DFT results

| crystal | symmetry | case | theory | result | measured |
|---|---|---|---|---|---|
| HfRu2Si | Fm-3m | temperature: 300 | r2SCAN | c-axis κ_lat at 300 K from first-principles Boltzmann transport (r²SCAN) 16.18 W/(m·K) | - |
| GaIn3LiP3TeS | Imm2 | temperature: 300 | r²SCAN+rVV10 | c-axis κ_lat at 300 K from first-principles Boltzmann transport (r²SCAN) 3.08 W/(m·K) | - |
| Re4TlRb2CsTe10 | R3 | temperature: 300 | r²SCAN+rVV10 | c-axis κ_lat at 300 K from first-principles Boltzmann transport (r²SCAN) 0.16 W/(m·K) | - |
| SnRb4CsP3 | P2_1/c | temperature: 300 | r²SCAN+rVV10 | c-axis κ_lat at 300 K from first-principles Boltzmann transport (r²SCAN) 0.30 W/(m·K) | - |
| α-LiAlO2 | R-3m | temperature: 300 | r2SCAN | c-axis κ_lat at 300 K from first-principles Boltzmann transport (r²SCAN) 10.91 W/(m·K) | LiAlO2 (P41212): thermal conductivity = 13.5 W/(m K) (300 K, experimental value quoted from Ortiz et al.) |
| SnBeP2 | P-4m2 | temperature: 300, grain: 20 | r2SCAN | c-axis κ_lat at 300 K from first-principles Boltzmann transport (r²SCAN) 29.79 W/(m·K) | - |
| rock salt magnesium sulphide | - | temperature: 300 | r2SCAN | c-axis κ_lat at 300 K from first-principles Boltzmann transport (r²SCAN) 16.96 W/(m·K) | - |
| ZrCaO2 | P6_3/mmc | temperature: 300 | r2SCAN | c-axis κ_lat at 300 K from first-principles Boltzmann transport (r²SCAN) 20.38 W/(m·K); phonon thermal conductivity divided by linear expansion coefficient at 300 K from r2SCAN 3.27 MW/m | - |
| SnBeCs2Te4 | C2/c | temperature: 300 | r2SCAN | c-axis κ_lat at 300 K from first-principles Boltzmann transport (r²SCAN) 0.21 W/(m·K) | - |
| Cs3VTe3Se | Pnma | temperature: 300 | r²SCAN+rVV10 | c-axis κ_lat at 300 K from first-principles Boltzmann transport (r²SCAN) 0.19 W/(m·K) | - |
| PbCs2Ge | I-42d | temperature: 300 | r2SCAN | c-axis κ_lat at 300 K from first-principles Boltzmann transport (r²SCAN) 0.18 W/(m·K) | - |
| corundum (aluminium oxide) | - | temperature: 300, grain: 20 | r2SCAN | c-axis κ_lat at 300 K from first-principles Boltzmann transport (r²SCAN) 38.73 W/(m·K) | thermal conductivity = 0.33 W/(cm K) (corundum, along c, 298 K) |
| Nd2MoO6 | C2/c | temperature: 300 | r2SCAN | c-axis κ_lat at 300 K from first-principles Boltzmann transport (r²SCAN) 3.02 W/(m·K) | - |
| LaCuO2 | P63/mmc | temperature: 300 | r2SCAN | c-axis κ_lat at 300 K from first-principles Boltzmann transport (r²SCAN) 16.13 W/(m·K); phonon thermal conductivity divided by linear expansion coefficient at 300 K from r2SCAN 4.00 MW/m | - |
| In2Cu2Te3I2 | C2 | temperature: 300 | r²SCAN+rVV10 | c-axis κ_lat at 300 K from first-principles Boltzmann transport (r²SCAN) 2.05 W/(m·K) | - |
| ScTiSbO6 | P312 | temperature: 300 | r2SCAN | c-axis κ_lat at 300 K from first-principles Boltzmann transport (r²SCAN) 6.64 W/(m·K) | - |
| Be2GeO4 | Pnma | temperature: 300 | r2SCAN | c-axis κ_lat at 300 K from first-principles Boltzmann transport (r²SCAN) 35.04 W/(m·K); κL(isotopically pure)/κL(natural) − 1 (r2SCAN, 300 K) 8.7 % | - |
| BeTe (beryllium telluride) | P6_3mc | temperature: 300 | r2SCAN | c-axis κ_lat at 300 K from first-principles Boltzmann transport (r²SCAN) 44.94 W/(m·K) | - |
| TaRhO4 | I4_1md | temperature: 300 | r2SCAN | c-axis κ_lat at 300 K from first-principles Boltzmann transport (r²SCAN) 15.50 W/(m·K) | - |
| K6NaGeVO8 | P21 | temperature: 300 | r2SCAN | c-axis κ_lat at 300 K from first-principles Boltzmann transport (r²SCAN) 0.67 W/(m·K) | - |
| ZnBeO2 | I-42d | temperature: 300 | r2SCAN | c-axis κ_lat at 300 K from first-principles Boltzmann transport (r²SCAN) 23.49 W/(m·K) | - |
| Tl3AsS3 | P2_13 | temperature: 300 | r²SCAN+rVV10 | c-axis κ_lat at 300 K from first-principles Boltzmann transport (r²SCAN) 0.40 W/(m·K) | - |
| SnBe2GeP4 | I-4 | temperature: 300 | r2SCAN | c-axis κ_lat at 300 K from first-principles Boltzmann transport (r²SCAN) 35.73 W/(m·K); κL(isotopically pure)/κL(natural) − 1 (r2SCAN, 300 K) 19.1 % | - |
| ZnTiN2 (zinc titanium nitride) | P-4m2 | temperature: 300, grain: 20 | r2SCAN | c-axis κ_lat at 300 K from first-principles Boltzmann transport (r²SCAN) 29.33 W/(m·K) | - |